Calculated properties

* wurtzite InN: PBE atomic volume 16 Å^3/atom [experimental value: volume 15.39 Å³/atom (diffraction)]
* Zn3GaAlN4 (Cc): PET-OMAD-S+D3(BJ) (machine-learned potential) incompressibility 101 GPa
* Ta3CN2 (Ama2): PET-OMat-S (machine-learned potential) E_form -0.9 eV per atom
* RbYCdN2 (P222): PBEsol atomic volume 24 Å^3/atom
* CaCd2P2 (P-3m1): PBEsol calculated electronic band gap 0.9 eV [experimental value: band gap 1.58 eV (powder, photoluminescence)]
* InSe (Pnnm): optB88-vdW (remark: doubtful: the k-points may have missed a band edge, or a crossing of bands) calculated largest Eg near the Fermi energy 0.410 eV, calculated highest occupied to lowest unoccupied eigenvalue gap 0.410 eV [experimental value: InSe (phase not stated): band gap 1.23 eV (single crystal, 298 K, indirect)]
* TiSe (Pnma): PBEsol E_form -1.2 eV per atom [experimental value: TiSe (phase not stated): formation enthalpy -222 kJ/mol (298.15 K, provisional value, uncertainty 42 kJ/mol, phase homogeneity range uncertain, calorimetry)]
* TaCu (11-20) surface (R-3m), slab thickness = 9.8 Å: MACE-MPA-0 (machine-learned potential) specific surface energy 1.8 J/m2
* rhombohedral Sb: revPBE+D3(BJ) (remark: doubtful) D(E) averaged from about 0.4 eV below to about 0.4 eV above EF 0.210 states/eV per atom
* ordered Ba0.5Sr0.5O (P4/mmm): PBE (remark: doubtful: the cell and its end members may not have kept one structure) mixing enthalpy with respect to Fm-3m BaO and Fm-3m SrO 50.67 meV/atom
* RuCo (11-20) surface (R-3m), slab thickness = 3.9 Å: PBEsol (remark: not the ground state; doubtful) magnetic moment 0.7 μ_B/atom
* ordered Hf0.5Zr0.5S0.5Se1.5 (Pm): PBE+D3(BJ) (remark: doubtful: the gap is so narrow that the bands may be inverted) mh* (harmonic average over directions) 0.297 m_e